First-principles data

r²SCAN+rVV10 run on Ta7Ge [Pm-3] finished: mean atomic volume = 18 Å³ per atom
DFT (PBEsol) run on Ruddlesden-Popper Ba2SnO4 [I4/mmm], at 3 GPa finished: mean atomic volume = 16 Å³ per atom [experimental value: Ba2SnO4 (I4/mmm) at ambient pressure: volume 16.17 Å³/atom (diffraction)]
r2SCAN meta-GGA run on Na2ScTiO4 [P2/m], +2.4% biaxial strain parallel to (001) finished: mean atomic volume = 12 Å³ per atom
GFN1-xTB (tight binding) run on TiRh7 [Fm-3m] finished: mean atomic volume = 14 Å³ per atom
GAM run on In2SnS [I-42d], +4.5% biaxial strain in the (001) plane finished: mean atomic volume = 36 Å³ per atom
HSE06 hybrid DFT run on PuSe [Pm-3m] finished: mean atomic volume = 24 Å³ per atom [experimental value: PuSe (Fm-3m): volume 24.05 Å³/atom (diffraction)]
OFR2 run on LaCrC2 [Amm2], at 4 GPa finished: mean atomic volume = 14 Å³ per atom
WC run on Li2MgSi [F-43m] finished: mean atomic volume = 16 Å³ per atom